Calculated properties

Compound; Space group; System; measured; Theory; Remark; Result
Al2O3; Pnnm; pressure: 8 GPa; -; PBEsol; -; electron effective mass 0.39 electron masses
KCdNiF6; Imma; -; -; r2SCAN; -; magnetic moment 0.00 μB per atom
Hf2TiS3Se3; Cm; biaxially strained by +1.5% in the (001) plane; -; rev-vdW-DF2; -; "energy relative to the unstrained cell 4.392 meV/atom; mean in-plane stress, positive in tension 2.155 GPa"
ScCuTe2; P3m1; +1% uniaxial strain along [11-20]; -; PBE; -; volume 26.5 Å³ per atom
PbFe2TiO6; R3; -; -; revPBE; -; largest spin moment on one atom 3.682 μB
Mg2SnGeO6; R3; -; -; LAK; -; computed smallest direct gap 4.368 eV
K2TlVF6; Fm-3m; -; -; PBE; -; "density of states within about 0.2 eV of the Fermi level 0.762 states/eV per atom; spin polarisation near the Fermi level 100 %; largest spin moment on one atom 1.852 μB"
Pb3Ti2SnO9; Cm; biaxially strained by +0.75% in the (001) plane; -; PBE; -; volume 14.8 Å³ per atom
Li2MgSnGe2; R3m; (0001) in-plane biaxial strain of +1.6%, no out-of-plane cell relaxation; -; PBE; -; "mean distance to the nearest neighbour 2.704 Å; shortest distance from Sn to its first shell of neighbours 2.691 Å; longest distance from Sn to its first shell of neighbours 3.342 Å"
cubic BaSnO3; Pm-3m; pressure: 6 GPa; BaSnO3 (Pm-3m) at ambient pressure: smallest direct gap = 3.5 eV (single crystal, onset of direct absorption, approximate, ellipsometry); HSE06@PBE; -; computed smallest direct gap 3.021 eV
Ag2PbSnS4; C2/m; -; -; PBEsol; -; formation energy -0.30 eV per atom
InGaN2; P3m1; uniaxial strain ε = -1.2% along [0001]; -; AM05; -; volume 13.4 Å³ per atom
WSSe; -; freestanding sheet, uniaxial strain εyy = +2%, y in-plane and ⊥ shortest lattice vector; -; Stillinger-Weber (force field); -; "energy relative to the unstrained cell 4.505 meV/atom; uniaxial stress, positive in tension 2.407 N/m"
SrPbTi2O6; I4mm; -; -; PBE; doubtful; "lattice constant c 8.394 Å; mean distance from the Pb site to its 12 nearest neighbours 2.859 Å"
MgLaYO4; I4mm; -; -; PBE; -; formation energy -3.14 eV per atom
K2Na3Ag3Se4; Cm; biaxially strained by +2% in the (001) plane; -; HSE06@PBE; -; computed band gap 1.77 eV
InPS4; I-4; uniaxial strain ε = +1% along [100]; unstrained InPS4 (I-4): band gap = 3.44 eV; HSE06@PBE; -; computed band gap 3.33 eV
ZrCo3Si4; Pmm2; -; -; PET-OMat-S (machine-learned potential); without LO-TO splitting; highest zone-center phonon 466 cm⁻¹
ZrSnS2Se2; P3m1; -1% uniaxial strain along [1-100]; -; LDA; -; "energy relative to the unstrained cell 0.881 meV/atom; uniaxial stress, positive in tension -1.245 GPa"
HfVSe4; -; freestanding sheet, uniaxial Δa/a0 = -0.5%, with a the shortest lattice vector; -; PBEsol; -; magnetic moment 0.19 μB per atom
Cd3SSeTe; P3m1; -; -; PBE; doubtful; lattice constant c 10.85 Å
GaAlBN3; P3m1; pressure: 3 GPa; -; HSE06@PBE; -; computed band gap 4.69 eV
W2Al; P42/mnm; -; -; MACE-MPA-0 (machine-learned potential); -; volume 15.3 Å³ per atom
InAl3O6; R3; R3 ordering, 50% unlike pairs; -; PBE; -; "lattice constant a 5.005 Å; lattice constant c 13.46 Å; density 4.977 g/cm³; mean distance to the nearest neighbour 1.912 Å"
HfGeO4; Cmmm; biaxially strained by +1% in the (001) plane; -; SevenNet-0 (machine-learned potential); -; "energy relative to the unstrained cell 2.459 meV/atom; mean in-plane stress, positive in tension 3.449 GPa"
Ir2PdNiSi4; Pm; -; -; PBEsol; -; density of states within about 0.2 eV of the Fermi level 0.267 states/eV per atom
PtCo2Si6; P-3m1; -; -; rev-vdW-DF2; -; formation energy -0.44 eV per atom
PtAu; Pm-3m; -; -; PBE; -; volume 16.9 Å³ per atom
TiWN; P31m; -; -; PBE; -; lowest optical phonon at the zone centre (negative if imaginary) 133.7 cm⁻¹
BaSrTi2O6; Imm2; biaxially strained by +1.2% in the (010) plane; -; PBE; -; volume 13.1 Å³ per atom
Ba2InBi; Amm2; strained +3.6% in shear between [100] and [001]; -; PBE; -; "density of states within about 0.2 eV of the Fermi level 0.641 states/eV per atom; mean Fermi velocity 3.076 10⁵ m/s; energy relative to the unstrained cell 1.734 meV/atom; shear stress 0.365 GPa"
TaSi5C6; P3m1; (11-20) in-plane biaxial strain of -2.4%, no out-of-plane cell relaxation; -; r2SCAN; -; "density of states within about 0.4 eV of the Fermi level 0.152 states/eV per atom; mean in-plane stress, positive in tension -15.04 GPa"